Calculated properties

Formula  Space group  System  experiment  Theory  Remark  Result
rhombohedral CoFe3Sc2  R-3m  (12-32) face  -  r²SCAN  -  γ_surf 2.3 J m-2
sperrylite (platinum diarsenide)  -  -  volume = 17.70 Å³/atom (diffraction)  rev-vdW-DF2  -  V/N 18 Å3/atom
orthorhombic VCoCuO4  Cmcm  -  -  r2SCAN+U  the magnetic order is undecided  total magnetic moment per atom 0.4 μB per atom
triclinic Ta4Mn4La5Sr3O24  P1  -  -  r²SCAN  -  ΔHf -3.2 eV atom⁻¹
hexagonal Nb4Be4N7  P6_3/m  -  -  r²SCAN  -  ΔHf -1.2 eV atom⁻¹
rhombohedral AlGe14As  R3m  (10-11) face  -  r²SCAN  -  r²SCAN adsorption energy E_ads of molecularly adsorbed NH3 -1.14 eV
tetragonal Al2Ir  I4/mmm  (110) face  -  r²SCAN  -  γ_surf 0.8 J m-2
rhombohedral Ti2O2N  R-3m  -  -  r²SCAN  the magnetic order is undecided  max. atomic moment 0.20 μB; magnetisation μ0M 0.14 T; modulus of the electron spin polarization P(EF) 1 %; energy of the lowest non-ferromagnetic order relative to the ferromagnetic state 0.0 meV per magnetic atom